Computed values

rocksalt common salt by PBE0 -> calculated smallest valence-to-conduction band gap at the same k-point 7.329 eV [measured: band gap = 8.75 eV (rock salt, mostly low-temperature values)]
ordered Ga$_{0.75}$Al$_{0.25}$N [#156], +1.6% uniaxial strain along [0001] by GGA-PBEsol -> mean atomic volume 11.3 A^3/atom
InB$_7$P$_8$ [#187] by PET-MAD-S 1.6 (machine-learned potential) (remark: doubtful: it includes the strain energy of another functional's geometry) -> ΔE$_f$ 0.20 eV atom⁻¹
Hf4CN3 [Pm-3m], on the lattice of Nb4CN3 by SCAN -> electronic DOS in a window of about ±0.2 eV centered on the Fermi energy 0.245 states/eV per atom
zincblende cadmium(II) telluride [#216], -2.4% biaxial strain in the (001) plane by SCAN -> calculated band gap 0.98 eV [measured: unstrained CdTe (zinc blende, F-43m): band gap = 1.5 eV]
Ti$_2$CO$_2$ [#119], at 9 GPa by GGA-PBEsol (remark: doubtful) -> static k value 26.7
Li$_8$SiGeO$_8$ [#38], +0.8% uniaxial strain along [010] by rigid-ion Morse (force field) -> E$_{strain}$ 0.228 meV/atom, uniaxial stress (tension positive) 0.961 GPa
PtPd$_5$Si$_3$ [#38], +0.75% uniaxial strain along [001] by GGA-PBE -> lattice parameter a 3.566 Å, lattice parameter b 11.17 Å, c 6.576 Å, ρ 10.29 g/cc, average nearest-neighbor distance 2.472 Å, minimum distance from Pt to its nearest neighbors 2.407 Å
MnCo$_3$Ni [#160], at 2 GPa by GGA-PBEsol -> calculated band gap 0.00 eV
TaNbO$_5$ [#31], +3% uniaxial strain along [001] by r2SCAN meta-GGA -> mean atomic volume 14.1 A^3/atom
PbSiGe$_2$ [#25], +6.75% shear strain between [100] and [001] by MACE-MPA-0 (machine-learned potential) -> E$_{strain}$ 9.691 meV/atom, shear stress component 1.717 GPa
Rb2KCrF6 [Fm-3m] by PBE+U -> mean atomic volume 18.2 A^3/atom [measured: volume = 17.14 Å³/atom (diffraction)]
ordered WSe$_{1.5}$S$_{0.5}$, atomically thin sheet, +4.8% biaxial strain in its plane by GGA-PBE -> conduction-band effective mass 0.29 m_e
AlInO$_3$ [#167] by SCAN (remark: doubtful: it includes the strain energy of another functional's geometry) -> ΔE$_f$ -2.55 eV atom⁻¹
Hf$_2$Zr$_3$VN$_6$ [#5], -1.5% uniaxial strain along [010] by r2SCAN meta-GGA -> lattice parameter a 5.537 Å, lattice parameter b 9.450 Å, c 5.510 Å, ρ 9.326 g/cc, average nearest-neighbor distance 2.224 Å, minimum distance from Hf to its nearest neighbors 2.202 Å
Sn$_3$CdO$_4$ [#12] by GGA-PBE -> hole effective mass m$_h$* harmonically averaged over directions 1.300 m_e